{"compound": "Ba2TiSnO6", "space_group": "Fm-3m", "method": "PBEsol", "remark": "without LO-TO splitting", "top optical phonon [cm-1]": 751}
{"compound": "indium gallium phosphide In₂GaP₃", "space_group": "R3, #146", "method": "PBEsol", "remark": "without LO-TO splitting", "top optical phonon [cm-1]": 351}
{"compound": "Ga₂Ge₃InLa₃Y₃", "space_group": "C2, #5", "system": "biaxial ε∥ = -3%, (001) plane", "method": "r2SCAN", "remark": "without LO-TO splitting", "top optical phonon [cm-1]": 206}
{"compound": "NiAs-type BaO", "system": "uniaxially strained by +1.2% along [1-100]", "method": "PET-OMat-S (machine-learned potential)", "remark": "without LO-TO splitting", "top optical phonon [cm-1]": 408, "measured": "unstrained BaO (Fm-3m): highest zone-centre phonon 146 cm⁻¹ (infrared TO mode)"}
{"compound": "Hg₂S₅SeZn₄", "space_group": "R3m, #160", "system": "(0001) biaxial strain, ε∥ = +2%, ε⊥ = 0", "method": "Stillinger-Weber (force field)", "remark": "without LO-TO splitting", "top optical phonon [cm-1]": 434}
{"compound": "Hg2Zn4SeTe5", "space_group": "P3m1", "method": "SOGGA", "remark": "without LO-TO splitting", "top optical phonon [cm-1]": 221}
{"compound": "elpasolite Cs2NaYF6", "space_group": "Fm-3m", "method": "PBEsol", "remark": "without LO-TO splitting", "top optical phonon [cm-1]": 469, "measured": "highest zone-centre phonon 468 cm⁻¹"}
{"compound": "N₉Sb", "space_group": "R-3, #148", "system": "P = 6 GPa", "method": "r2SCAN+D3(BJ)", "remark": "without LO-TO splitting", "top optical phonon [cm-1]": 2240}